Computed values

1. Cr<sub>4</sub>MgGa in P4/nmm, fixed Cr<sub>4</sub>AlGa cell: DFT (r2SCAN) (remark: doubtful: the cells may be in different spin or electronic states, so their differences needn't come from the stated change) mean density of states in a window of roughly ±0.4 eV centred on E<sub>F</sub> 0.360 states/eV per atom, Hill-averaged shear modulus G<sub>H</sub> 118.0 GPa, VRH Young's modulus 293.2 GPa, elastic modulus C<sub>11</sub> 350.0 GPa, elastic modulus C<sub>12</sub> 135.9 GPa, elastic modulus C<sub>13</sub> 123.2 GPa
2. Mg<sub>2</sub>Zr<sub>2</sub>Mn in I4/mmm, -3% uniaxial deformation along [110], cell otherwise fixed: PBEsol+DMFT largest paramagnetic-state d-shell local moment at long times 0.257 Bohr magnetons, largest instantaneous d-electron local moment 1.853 Bohr magnetons, mass enhancement m*/m 1.111
3. CaMg<sub>2</sub>CdSe<sub>4</sub> in Fmmm: hybrid DFT (HSE06) formation energy per atom -1.4 eV/atom
4. HfW<sub>2</sub>N<sub>3</sub> in P2<sub>1</sub>/m: DFT (LDA) mean density of states in a window of roughly ±0.4 eV centred on E<sub>F</sub> 0.283 states/eV per atom
5. CdZn6S7 in R3m: BEEF-vdW reciprocal of the direction-averaged inverse hole effective mass 0.625 m_0
6. Sc<sub>2</sub>Pt<sub>2</sub>Al in Immm: PET-OMat-S (machine-learned potential) (remark: without LO-TO splitting) maximum zone-center phonon frequency (no LO-TO splitting) 357 cm-1
7. C<sub>4</sub>H<sub>8</sub>N<sub>2</sub>O<sub>3</sub> in P2<sub>1</sub>, at 3 GPa: r²SCAN+D4 theoretical energy gap 4.7 eV; vs observed: C4H8N2O3 (P21) at ambient pressure: optical gap = 4.95 eV (powder, 300 K, optical absorption onset)
8. NbIrPb in F-43m: DFT (LDA) (remark: without LO-TO splitting) maximum zone-center phonon frequency (no LO-TO splitting) 186 cm-1
9. Cd<sub>4</sub>ScAlO<sub>7</sub> in P6<sub>3</sub>/mmc: hybrid DFT (HSE06) theoretical energy gap 1.7 eV
10. Mg3HgSe4 in Pmm2: DFT (r2SCAN) formation energy per atom -1.2 eV/atom
11. H<sub>2</sub>VO<sub>3</sub> in C2/c, ferromagnetic: rev-vdW-DF2 magnetic moment per atom 0.2 μB/atom
12. HgInTeI in P3m1, under biaxial strain of +1.6% in the (0001) plane: MACE-MPA-0+D3(BJ) (machine-learned potential) volume per atom 37 A^3/atom